Within r²SCAN, cubic BAs in F-43m (+2.4% uniaxial strain along [001]) is found to have a computed energy band gap of 1.2 eV. In the lab, unstrained BAs (zincblende, F-43m) shows a band gap of 1.83 eV (single crystal, UV-Vis transmission).
Within r²SCAN, rocksalt cesium chloride is found to have a computed energy band gap of 5.5 eV. Measurements on CsCl (Pm-3m) find a band gap of 8.4 eV (approximate, exciton absorption not clearly separated, optical absorption).
tetragonal thallium indium diselenide was studied in HSE06@PBE, where its computed energy band gap equals 1.1 eV. Experimentally, it has a band gap of 1.1 eV.
Within GGA-PBEsol, tetragonal PbTiO3 in P4mm is found to have a computed energy band gap of 1.7 eV.
Within PBE+D3, ordered Mg0.5Zn0.5O in P4/mmm is found to have a computed energy band gap of 1.6 eV. Experimentally, Mg0.5Zn0.5O (alloy) has a band gap of 4.5 eV (film).
tetragonal barium peroxide in I4/mmm was studied in HSE06@PBE, where its computed energy band gap equals 3.9 eV.
Within AM05, TaW3 in Pm-3m is found to have a computed energy band gap of 0.0 eV.
Within GW (G₀W₀@PBE), c-boron phosphide is found to have a computed energy band gap of 1.9 eV. In the lab, it shows a band gap of 2.0 eV (zinc blende).